| Compound | Space group | experiment | Method | Atomic volume [Å³/atom] |
|---|---|---|---|---|
| GaAlSb2 | Pmn2_1, #31 | - | PET-OMat-S (machine-learned potential) | 30.1 |
| HgZn4Te5 | Imm2, #44 | - | r2SCAN+rVV10 | 29.3 |
| tetragonal BaO2 | I4/mmm | volume 16.33 Å³/atom (diffraction) | hybrid DFT (HSE06) | 16.5 |
| OsGe | P2_13, #198 | - | hybrid DFT (HSE06) | 14.6 |